{"formula": "orthorhombic barium zinc fluoride", "sg": "Cmcm, no. 63", "xc": "PET-MAD-S 1.6 (machine-learned potential)", "average volume per atom [Å³ per atom]": 14.4, "measured": "BaZnF4 (Cmc21): volume 14.79 Å³/atom (50 K, diffraction)"}
{"formula": "orthorhombic Ag2 Cd1 Pb1 S2 Se2", "sg": "Fmm2, no. 42", "case": "shear strain of +1.2% between the [100] and [010] directions", "xc": "PBEsol", "electronic DOS in a window of about ±0.2 eV centered on the Fermi energy [states/eV per atom]": 0.224, "energy relative to the unstrained structure [meV/atom]": 0.079, "shear stress [GPa]": 0.080}
{"formula": "rhombohedral H6 Ir1 La1", "sg": "R-3m, no. 166", "case": "ε_biax = +2.4% in the (11-20) plane", "xc": "vdW-DF3-opt1", "energy relative to the unstrained structure [meV/atom]": 4.853, "average in-plane stress (σxx + σyy)/2 (tensile > 0) [GPa]": 3.505}
{"formula": "Pb4CdSTe4", "sg": "R-3m", "case": "+0.8% biaxial strain in the (0001) plane", "xc": "GW (G0W0@r²SCAN)", "theoretical electronic band gap [eV]": 0.96}
{"formula": "orthorhombic Be1 Cd3 Se1 Te3", "sg": "Pmm2, no. 25", "case": "in the Hg3BeSeTe3 lattice", "xc": "r2SCAN", "remark": "without LO-TO splitting", "top zone-centre optical mode [cm⁻¹]": 430}
{"formula": "SnZnSe2", "sg": "R3m", "xc": "rev-vdW-DF2", "electron effective mass m* [m₀]": 0.17}
{"formula": "orthorhombic Mg3 S4 Zn1", "sg": "Cmmm, no. 65", "xc": "evGW@r²SCAN", "theoretical electronic band gap [eV]": 3.09}
{"formula": "MnSn2", "sg": "I4/mcm", "xc": "rev-vdW-DF2", "heat of formation [eV per atom]": -0.02, "measured": "formation enthalpy -27.4 kJ/mol, or -0.0947 eV/atom (tetragonal, 298 K)"}
{"formula": "GeBiF5", "sg": "C2/c", "case": "on the lattice of SnBiF5", "xc": "LC-ωPBE", "theoretical smallest direct gap [eV]": 9.029}
{"formula": "Ga2PbBr6", "sg": "R3", "case": "-4.5% biaxial strain in the (0001) plane", "xc": "rVV10", "average volume per atom [Å³ per atom]": 31.2}
{"formula": "tetragonal Al2 As1 P1", "sg": "P-4m2, no. 115", "xc": "MS0", "average volume per atom [Å³ per atom]": 21.8}
{"formula": "orthorhombic Al1 Ga4 P4 Sb1", "sg": "Imm2, no. 44", "case": "ε_biax = -2% in the (001) plane", "xc": "HSE06", "lowest zone-center optical phonon frequency (negative if imaginary) [cm⁻¹]": 65.77}
{"formula": "CoSnSi", "sg": "F-43m", "xc": "r2SCAN", "heat of formation [eV per atom]": 0.00}
{"formula": "tetragonal Al1 Au4 In1 Sc6", "sg": "I4/mmm, no. 139", "xc": "r²SCAN+rVV10", "electronic DOS in a window of about ±0.4 eV centered on the Fermi energy [states/eV per atom]": 0.640}
{"formula": "orthorhombic Al4 As3 Sb1", "sg": "Pmm2, no. 25", "case": "ε_biax = -0.5% in the (001) plane", "xc": "MS1", "energy relative to the unstrained structure [meV/atom]": 0.447, "average in-plane stress (σxx + σyy)/2 (tensile > 0) [GPa]": -0.565}
{"formula": "tetragonal Pt1 Ta1 Zr1", "sg": "P4/nmm, no. 129", "xc": "HSE06", "lowest zone-center optical phonon frequency (negative if imaginary) [cm⁻¹]": 54.25}